| formula | space group | system | experimental value | theory | remark | total magnetic moment per atom [Bohr magnetons per atom] |
|---|---|---|---|---|---|---|
| Fe3MnTe4 | P-42m | - | - | HSE06 | - | 0.12 |
| layered perovskite NiRb2F4 | - | parallel (FM) spin order | - | AM05 | - | 0.29 |
| Pt5Cr | Pm | - | - | HSE03 | - | 0.00 |
| CoFe2Cr | I-4m2 | cell parameters taken from CrFe2Rh | - | PBEsol | doubtful | 0.86 |
| CrHfPt6 | P4/mmm | - | - | LDA (VWN) | - | 0.35 |
| ReCaF6 | R-3m | - | - | PBEsol | - | 0.38 |
| Ir3Co3Cr2 | Fmmm | uniaxial [100] strain of +2.25%, laterally clamped | - | r2SCAN | doubtful | 0.05 |
| cubic Laves phase Os2U | - | - | - | PBEsol+U | - | 0.43 |
| CaFeAs2O6 | R3 | - | - | r2SCAN | - | 0.40 |
| MnHf2Se3S3 | Cm | cell parameters taken from Ti2MnSe3S3 | - | rVV10 | - | 0.31 |
| MgTaCo2 | Fm-3m | on the lattice of MgTaRu2 | - | AM05 | doubtful: the run may have ended in a false, metastable or unconverged electronic or spin state | 0.00 |
| MnCrSb2O8 | Cmmm | - | - | TM | - | 0.58 |
| PtPd2Co2 | I4mm | - | - | PBEsol | - | 0.86 |
| SnNiMn2 | P4/mmm | - | SnNiMn2 (alloy, Fm-3m): saturation moment per atom 0.7 μB (3 K, SQUID M(H) extrapolated from 7 T to zero field) | HISS | doubtful: it relaxed to a cell whose proportions differ from the given one's by over 8% | 2.42 |
| GdSb2O4Cl | P4/mmm | - | - | PBEsol | - | 0.88 |
| CrZr4N5 | R-3m | uniaxial [0001] strain of +3.6%, laterally clamped | - | PBEsol | doubtful | 0.21 |
| C10H2CuF12O4 | P-1 | 4 GPa | - | r2SCAN+D3(BJ)-ATM | - | 0.03 |
| PtVS4 | Cm | parallel (FM) spin order | - | LDA (VWN) | - | 0.13 |
| Co3RuMoNb | R3m | - | - | MGGAC | - | 0.98 |
| FeOI | P2/c | - | - | AK13 | - | 0.00 |
| In3Ni2Mn | P4/mmm | 6 GPa | - | r2SCAN | - | 0.00 |
| Cr3MnSe8 | R-3m | -4.5% biaxial strain in the (0001) plane | - | HSE06 | - | 0.89 |
| Pt4FeZn3 | I4/mmm | - | - | rMS-RPBEl | - | 0.49 |
| BiOsCa2O6 | R-3 | - | - | PBEsol+SOC | - | 0.24 |